DFT-LDA predicts that CaAgGa3 [I-4m2] (on the lattice of CaMgGa3) has a N(E) within ~0.2 eV of EF of 0.367 states/eV per atom. r2SCAN meta-GGA predicts that ordered AgIn0.5Ga0.5Se2 [I-42m, No. 121] (remark: doubtful: the gap is so narrow that the bands may be inverted) has a conduction-band effective mass of 0.05 m_0. r2SCAN meta-GGA gives ordered Cd0.5Hg0.5Se0.5Te0.5 [R3m, No. 160] a frequency of the lowest Γ-point optical mode (negative values denote imaginary frequencies) of 19.48 cm⁻¹. r2SCAN+D3(BJ) predicts that δ-GaSe [P63mc] (+1% uniaxial strain along [1-100]) (remark: without LO-TO splitting) has a top zone-centre optical mode of 309 cm⁻¹. Measurements on unstrained GaSe (ε, P-6m2) find a highest zone-centre phonon of 307.8 cm⁻¹ (single crystal, 298 K, A1', highest Raman-active mode, Raman scattering). DFT (PBEsol) gives monoclinic NaN3 a theoretical band gap of 4.02 eV. DFT (PBEsol) predicts that SrLaN4 [C2, No. 5] has a frequency of the lowest Γ-point optical mode (negative values denote imaginary frequencies) of 115.5 cm⁻¹, an electron-phonon interaction constant lambda of 0.385 and an electronic mean free path ℓ at room temperature of 6.465 nm. HSE06 hybrid DFT predicts that Mg2YCu2 [I4/mmm, No. 139] has a frequency of the lowest Γ-point optical mode (negative values denote imaginary frequencies) of 112.0 cm⁻¹. HSE06 hybrid DFT predicts that InGaAlN3 [Cm, No. 8] (biaxial ε∥ = -0.8%, (010) plane) has a theoretical band gap of 2.55 eV. r2SCAN meta-GGA predicts that Ti2PdPtGe2 [P-4m2] (remark: doubtful) has a static relative permittivity of 23.6. PET-OMat-S (machine-learned potential) predicts that In4Al2PSb5 [P3m1] (-1.5% biaxial strain in the (0001) plane) has a volume per atom of 31.9 Å³/atom. DFT (PBEsol) predicts that MgO [P4_2/mnm, No. 136] has a theoretical lowest direct band-gap energy E_dir of 3.372 eV. When MgO (Fm-3m) is measured, the band gap is 7.8 eV. HSEsol predicts that Mg4SSeTe2 [Cm] has a θD from the mean sound velocity of 232.9 K. r2SCAN meta-GGA predicts that Zr3NbN4 [I4/mmm] has a volume per atom of 11.7 Å³/atom. HSE06 hybrid DFT gives LaInGa [P3m1] an elastic stiffness c13 of 33.65 GPa, an elastic stiffness c33 of 77.45 GPa, an elastic stiffness c44 of 48.73 GPa, a ν_VRH of 0.198, an isotropic aggregate VP of 4.256 km/s and an aggregate shear-wave velocity VS of 2.610 km/s. HLE16 gives NaTlS5 [Cm, No. 8] a one-third of the trace of the high-frequency dielectric tensor of 3.884 and a zero-frequency electronic refractive index (directional average) of 1.971. DFT (PBEsol) gives PtAg [P-6m2] an electron-phonon resistivity at 300 K of 4.3 μΩ-cm.